Computed values

## monoclinic magnesium ruthenium oxide MgRuO4 (space group P2/c, no. 13), (001) surface plane, 12.6 Å thin film
BEEF-vdW results
work function: 6.04 eV

## MgAuSb (space group I-4m2), under -2% of biaxial strain in the (001) plane
GGA-PBEsol results
lattice constant a: 4.470 Å
lattice constant c: 6.625 Å

## Pd15AuIn4 (space group P4/mmm), neutral Au-on-In antisite (site 2 of 2), 40-atom cell
GGA-PBEsol results
density of states within about 0.4 eV of the Fermi level: 0.884 states/eV per atom

## orthorhombic ordered Cd0.2Zn0.8S (space group Imm2, no. 44), (100) surface plane, 7.7 Å thin film
HISS results
calculated band gap: 3.83 eV
experiment: Cd0.2Zn0.8S (alloy, F-43m): band gap 3.25 eV (film, 190 nm, optical absorption)

## hexagonal yttrium copper arsenide Y2CuAs2 (space group P63/mmc, no. 194), (11-20) surface plane, 6.1 Å thin film
HSE results
remark: doubtful: it includes the strain energy of another functional's geometry
surface energy: 1.33 J/m²

## tetragonal ordered Cd0.5Hg0.5S (space group I-42d, no. 122)
GGA-PBEsol results
volume: 25.0 Å³ per atom

## NiAgCu2 (space group I4/mmm), neutral H interstitial, 32-atom cell, from the pure elements
r²SCAN results
defect formation energy: 0.22 eV

## tetragonal intermetallic IrPdZnSn (space group I-4m2, no. 119), (100) surface plane, 10.3 Å thin film
r²SCAN results
surface energy: 1.24 J/m²